| Compound | Symmetry | System | expt. | Method | Remark | Result |
|---|---|---|---|---|---|---|
| MoMgZn2 | P4/mmm | - | - | PBEsol | - | atomic volume 15 Å³ per atom |
| InNi2Ti | Fm-3m | - | formation enthalpy = -114 kJ/mol (298 K, direct reaction calorimetry) | r²SCAN+rVV10 | doubtful: it includes the strain energy of another functional's geometry | E_f -0.4 eV/atom |
| RhVMo2 | P4/mmm | using the Ta2VRh cell parameters | - | rVV10 | - | average DOS within approximately ±0.2 eV of the Fermi level 1.244 states/eV per atom; Fermi velocity averaged over the Fermi surface 2.659 10⁵ m/s |
| Nb5TaNa2O16 | P1 | - | - | PBEsol | doubtful: the cell isn't fully relaxed; without LO-TO splitting | highest optical phonon frequency at Γ 885 cm-1 |
| Bi3SbS4Te2 | Pm | - | - | HSE06+D3(BJ) | - | CBM effective mass 0.18 m_e |
| SeO2 | Aea2 | - | - | rVV10 | without LO-TO splitting | highest optical phonon frequency at Γ 831 cm-1 |
| L12 GaFe3 | - | +1.5% shear deformation between [001] and [110] | unstrained GaFe3 (Fm-3m): ordered moment = 1.5 μB (for Fe, 298 K, site A) | r²SCAN+rVV10 | - | average DOS within approximately ±0.2 eV of the Fermi level 0.389 states/eV per atom; Fermi velocity averaged over the Fermi surface 3.566 10⁵ m/s; spin polarization near the Fermi level -46.17 %; maximum local spin moment 2.542 μB; strain energy 1.132 meV/atom; shear component of the stress tensor 2.045 GPa |
| Ca2ZrO4 | Pbam | - | - | LDA | doubtful: it includes the strain energy of another functional's geometry | E_f -3.6 eV/atom |
| MgCsAs | P4/nmm | - | - | BEEF-vdW | - | bulk modulus 17 GPa |
| luzonite-type InGa3P4 | P-43m | - | - | PBEsol | - | atomic volume 21 Å³ per atom |
| ordered TiGa0.5Al0.5 | Fm-3m | using the Sc2GaAl cell parameters | - | PBEsol+DMFT | - | largest paramagnetic-state d-shell local moment at long times 0.481 μB; instantaneous d-shell moment (maximum over sites) 1.711 μB; QP mass enhancement 1.403 |
| AlIn2La3 | P-3m1 | - | - | PBEsol | - | C33 113.3 GPa; C44 21.14 GPa; direction-averaged Drude plasma frequency 3.069 eV; in-plane Drude plasma frequency 3.062 eV; Drude ħω_p (c-axis component) 3.083 eV; product of resistivity and electron mean free path, averaged over directions 31.32 10⁻¹⁶ Ω m² |
| rocksalt NbC | Fm-3m | biaxially strained by +2% in the (110) plane, cell otherwise fixed | unstrained NbC (NaCl type, Fm-3m): band gap = 0 eV (a metal, no gap) | LDA | - | theoretical VBM–CBM gap 0.0 eV |
| NiPd | Pm-3m | - | - | PBEsol | - | theoretical VBM–CBM gap 0.0 eV |
| In4PTe3 | Pm-3m | - | - | TM | - | atomic volume 27 Å³ per atom |
| TlSe-type InGaTe2 | I4/mcm | - | - | vdW-DF3-opt1 | doubtful | frequency of the lowest Γ-point optical mode (negative values denote imaginary frequencies) -30.83 cm-1 |
| BaMgZnGa2 | I-4m2 | +2% uniaxial strain along [110], other dimensions held | - | r²SCAN | - | theoretical VBM–CBM gap 0.0 eV |
| GaLi2F5 | P4/mmm | - | - | PBEsol | doubtful | harmonic average of the effective mass of holes over crystal directions 2.770 m_e |
| PtS2Cl2 | C2/m | uniaxially strained by +2.4% along [010] | - | HSE06+D3 | - | frequency of the lowest Γ-point optical mode (negative values denote imaginary frequencies) 100.5 cm-1 |
| CdBeO2 | I-42d | uniaxially strained by +1% along [100] | - | PBEsol | - | theoretical minimum direct band gap 1.462 eV |
| CdAg2SiSSe3 | Cm | - | - | r²SCAN+SOC | - | theoretical VBM–CBM gap 0.9 eV |
| tetragonal YC2 | - | uniaxially strained by -2% along [110] | - | r²SCAN | - | frequency of the lowest Γ-point optical mode (negative values denote imaginary frequencies) 316.9 cm-1 |
| Ga2CoRu | P4/mmm | using the RuPtGa2 cell parameters | - | WC | - | magnetic moment 0.1 μB per atom |
| GaAuMg2S4 | I-42m | - | - | PBEsol | without LO-TO splitting | highest optical phonon frequency at Γ 355 cm-1 |